When rhombohedral ordered Sn₀.₂Si₀.₃Ge₀.₅ (space group R3m, no. 160) is calculated with SevenNet-l3i5 (machine-learned potential), the heat of formation is 0.0 eV atom⁻¹.
When a 2D slab of litharge (PbO) (layer count 1) is calculated with rev-vdW-DF2, the cleavage energy Ecl is 0.3 J/m2.
We ran PET-OMat-S (machine-learned potential) on orthorhombic Li₄C₂P₃N (space group Amm2, no. 38) and found that its cell volume per atom is 21 A^3/atom.
We ran GGA-PBE on a thin film exposing the (010) face of WGeSi (film thickness ca. 8 Å, Miller indices {001} in the underlying tetragonal lattice, Pt substitution at the outermost Ge positions) and found that its electronic density of states near the Fermi level (within about 0.2 eV) is 0.685 states/eV per atom.
We ran PBE+D3(BJ) on rhombohedral BiSbSe₃ (space group R3m, no. 160) (-0.5% biaxial strain in the (0001) plane) and found that its a is 4.065 angstrom and its unit cell dimension c is 28.39 angstrom.
When the (100) surface of Ge3C (space group P-4m2) (16.3 Å film) is calculated with GGA-PBEsol, the WF is 4.4 eV.
When Hf at the vanadium position (Hf_V) in a sheet of VS₂ (site fraction 1/12) is calculated with GGA-PBEsol (remark: doubtful), the net spin magnetic moment per cell is 4.595 Bohr magnetons.
When a neutral H interstitial in fluorite-type SrCl2 (space group Fm-3m) (24-atom cell) is calculated with GGA-PBEsol, the calculated width of the largest electronic gap close to EF is 2.920 eV and the calculated highest occupied to lowest unoccupied eigenvalue gap is 2.920 eV. As measured, undoped SrCl2 (Fm-3m) has a band gap of 7.5 eV (Cl K and L2).
When a 2D slab of trigonal Ge₃SSeTe (space group P3m1, no. 156) (layer count 1) is calculated with r2SCAN+rVV10 (remark: doubtful), the conduction band minimum below the vacuum level is 5.5 eV.
We ran revPBE+D3(BJ) on the (101̄1) face of rhombohedral AlGaO₃ (space group R3̄, no. 148) (16.1 Å thick) and found that its IP is 6.9 eV.
We ran WC on the (10-10) surface of wurtzite BP (space group P63mc) (13.8 Å film) and found that its IP is 4.8 eV.
When a 2D slab of monoclinic ordered W₀.₇₅Mo₀.₂₅Te₁.₇₅Se₀.₂₅ (space group Pm, no. 6) (2 ML) is calculated with GGA-PBE, the WF is 4.3 eV.